{"formula": "TaWMo₂Se₈", "sg": "Cm", "case": "+0.75% strain applied along the [010] axis", "xc": "r²SCAN+rVV10", "mean atomic volume [Å³ per atom]": 21.2}
{"formula": "TiNbN2", "sg": "P4/mmm", "xc": "DFT (PBEsol)", "DOS near EF (about ±0.2 eV) [states/eV per atom]": 0.430, "average electron speed at the Fermi level [10⁵ m/s]": 8.430}
{"formula": "Ru", "sg": "Fm-3m", "measured": "Ru (P63/mmc): longitudinal speed of sound 6.75 km/s (single crystal); Ru (hcp, P63/mmc): Poisson's ratio 0.25, transverse speed of sound 3.74 km/s; Ru (hexagonal, P63/mmc): Debye temperature 600 K (approximate)", "xc": "DFT (PBE)", "second-order elastic constant C44 [GPa]": 251.5, "ν_VRH": 0.241, "longitudinal sound speed in the polycrystalline material [km s⁻¹]": 6.811, "polycrystalline transverse sound velocity [km s⁻¹]": 3.976, "Debye temperature from elastic constants [K]": 546.9}
{"formula": "CsInMoS₄", "sg": "F4̄3m", "xc": "PET-OMat-S (machine-learned potential)", "mean atomic volume [Å³ per atom]": 58.3}
{"formula": "RuNiCuAl₂", "sg": "I4mm", "xc": "DFT (PBE)", "DOS near EF (about ±0.2 eV) [states/eV per atom]": 0.534}
{"formula": "w-aluminum nitride", "case": "(0001) biaxial strain, ε∥ = +1%, ε⊥ = 0", "xc": "r²SCAN+D3(BJ)", "energy relative to the unstrained structure [meV/atom]": 3.199, "avg. in-plane stress (+ = tension) [GPa]": 5.352}
{"formula": "MgZn2O3", "sg": "P3m1", "case": "P3m1 order with 17% unlike pairs", "xc": "SevenNet-l3i5 (machine-learned potential)", "E_f [eV per atom]": -1.84}
{"formula": "wurtzite-derived zinc silicon nitride", "xc": "vdW-DF-cx", "theoretical minimum vertical band gap [eV]": 3.864}